Simulation summary

rhombohedral As1 Ga2 In2 P3 (R3m) | PBEsol | volume 23.4 Å³/atom
rhombohedral Al1 Cu1 O6 Ti2 (R3), -1% uniaxial strain along [1-100] | MACE-MPA-0+D3(BJ) (machine-learned potential) | volume 9.9 Å³/atom
laurite (RuS2), -4.5% uniaxial strain along [111] | PBE | mean electron effective mass 0.36 m_e
tetragonal Ge1 Mn1 Te4 Tl2 (I-42m) | PBEsol | largest spin moment on one atom 4.057 μB
tetragonal Ag1 Mn3 N1 (P-4m2), +2% biaxial strain in the (001) plane | vdW-DF-cx | density of states within about 0.4 eV of the Fermi level 0.816 states/eV per atom | largest spin moment on one atom 3.110 μB; vs lab value: unstrained Ag1 Mn3 N1 (Pm-3m): ordered moment 3.1 μB (powder, for Mn, 4.2 K, neutron diffraction)
half-Heusler NiMnSb (F-43m) | PBEsol | elastic Debye temperature 346.8 K; vs lab value: Debye temperature 312 K (bulk value, inelastic neutron scattering)
monoclinic Cd1 Mn2 Te4 Zn1 (Pm) | HSE06 | largest spin moment on one atom 4.509 μB
ZrSiC2 (P3m1) | GLLB-SC | hole mass (harmonic mean over directions) 0.761 m_e